First-principles data

At the PBEsol0 level, Ti₂LaLiO₆ (I4̄2m) (6 GPa) shows a computed Eg of 4.38 eV.
According to DFT-PBEsol, CoSc₃B₂C₂ (Imm2) ((010) in-plane biaxial strain of +1%) has a computed Eg of 0.00 eV.
At the DFT-r2SCAN level, hexagonal La₂O₃ (+3% strain along the [112̄0] axis, no transverse cell relaxation) shows a computed Eg of 4.14 eV. When unstrained La2O3 (P-3m1) is measured, the band gap is 5.4 eV (single crystal, optical absorption edge).
According to HSE06@PBE, ordered InSe₀.₂₅S₀.₇₅ (P3m1) has a computed Eg of 1.35 eV.
At the DFT-PBE level, ScInGaN3 (I4mm) shows a computed Eg of 0.74 eV.
At the HSE06@PBE level, orthorhombic ZnGeN₂ (Pna2₁) ((001) in-plane biaxial strain of -1.5%) shows a computed Eg of 3.33 eV. Experiment gives unstrained ZnGeN2 (Pna21) a band gap of 3.42 eV (powder).
According to HSE06@PBE, AlOCl (Pmmn) (+1% uniaxial strain parallel to [100]) has a computed Eg of 7.19 eV.
According to DFT-r2SCAN, Zn₂HfSr (P4/mmm) (-1% uniaxial strain parallel to [001]) has a computed Eg of 0.00 eV.
According to DFT-PBE, NiAs-type ScTe (P63/mmc) (+3% biaxial strain in the (0001) plane) has a computed Eg of 0.00 eV.
According to DFT-PBEsol, SnZr₃ (Fm3̄m) (+3% uniaxial strain parallel to [111]) has a computed Eg of 0.00 eV. Experiment gives unstrained SnZr3 (A15, Pm-3n) a band gap of 0 eV (a metal, no gap).
At the HSE06@PBE level, ordered Ga₀.₇₅Al₀.₂₅N (P3m1) ((101̄0) in-plane biaxial strain of +1.2%) shows a computed Eg of 3.43 eV. Experimentally, Ga0.75Al0.25N (alloy) has an optical gap of 4.2 eV (film, nanostructure, 10 K, approximate absorption edge, waveguide layer in GaN quantum dot heterostructure, photoluminescence excitation).
At the DFT-r2SCAN level, HfSiO₄ (P2₁) ((001) in-plane biaxial strain of -3%) shows a computed Eg of 5.32 eV. As measured, unstrained HfSiO4 (amorphous) has a band gap of 6.0 eV.
At the DFT (LDA) level, Pd₅PtMn₂ (P4/mmm) (same cell size and shape as Mn₂PtNi₅) shows a computed Eg of 0.00 eV.
According to PBE0@PBE, α-AlAsO₄ ((0001) in-plane biaxial strain of +1.5%) has a computed Eg of 6.73 eV.
According to r²SCAN+rVV10, ordered Mg₀.₄Cd₀.₂Zn₀.₄O (R3m) has a computed Eg of 1.04 eV.
At the DFT-PBEsol level, Sn₂In₂CuAg₃ (Pm) ((100) in-plane biaxial strain of +2.4%) shows a computed Eg of 0.00 eV.
According to DFT-r2SCAN, MgCdGe2O6 (R3) has a computed Eg of 2.90 eV.
At the TPSS level, Ni₂KPBr (I4mm) (4 GPa) shows a computed Eg of 0.00 eV.
At the DFT-HSE06 level, a sheet of SnO2 shows a computed Eg of 4.09 eV.
According to PBE0@PBE, rock-salt RbBr ((110) in-plane biaxial strain of +1.5%) has a computed Eg of 6.00 eV. In the lab, unstrained RbBr (rocksalt, Fm-3m) shows a band gap of 7.4 eV.
At the r²SCAN+rVV10 level, TaReAs₃ (Cm) shows a computed Eg of 0.00 eV.
According to DFT-PBE, a free-standing 2D crystal of ordered Hf₀.₅Zr₀.₅Se₂ has a computed Eg of 0.41 eV.
At the r²SCAN+D3(BJ)-ATM level, ordered HgS₀.₃₇₅Se₀.₃₇₅Te₀.₂₅ (P3m1) shows a computed Eg of 0.00 eV.
At the HSE06@PBE level, ordered GeS₀.₅Se₀.₂₅Te₀.₂₅ (Pm) shows a computed Eg of 0.82 eV.
At the DFT-PBEsol level, Zn₂MgO₃ (Imm2) shows a computed Eg of 1.40 eV. In the lab, Zn2MgO3 (alloy, P63mc) shows a band gap of 3.99 eV (film, optical transmission).
At the DFT-PBE level, CdCa (Pm3̄m) (same cell size and shape as SrCd) shows a computed Eg of 0.00 eV.
At the DFT-PBE level, rock-salt NaBr (Fm3̄m) ((001) in-plane biaxial strain of +4.5%) shows a computed Eg of 4.00 eV. In experiments on unstrained NaBr (Fm-3m), the band gap is 7.7 eV (single crystal).
According to RPBE, AlGaInP₃ (Cm) has a computed Eg of 1.61 eV.
According to SCAN, HfZrO4 (P4/mmm) has a computed Eg of 3.81 eV.
According to rev-vdW-DF2, Nb₂Zr₃N₅ (R3̄m) has a computed Eg of 0.00 eV.
At the PBE0@PBE level, GaAgSeS (I2₁2₁2₁) ((001) in-plane biaxial strain of -3%) shows a computed Eg of 2.52 eV. As measured, GaAgSeS (alloy, I-42d) has a band gap of 2.33 eV (nanostructure, UV-vis absorption edge extrapolation).
According to GW (G0W0 from LDA), 2H-WTe₂ (P6₃/mmc) (+1.5% strain along the [11̄00] axis, no transverse cell relaxation) has a computed Eg of 1.11 eV. Measurements on WTe2 (1T') find a band gap of 0.06 eV (monolayer, film, epitaxial, approximate, spin-orbit gap, STS and ARPES).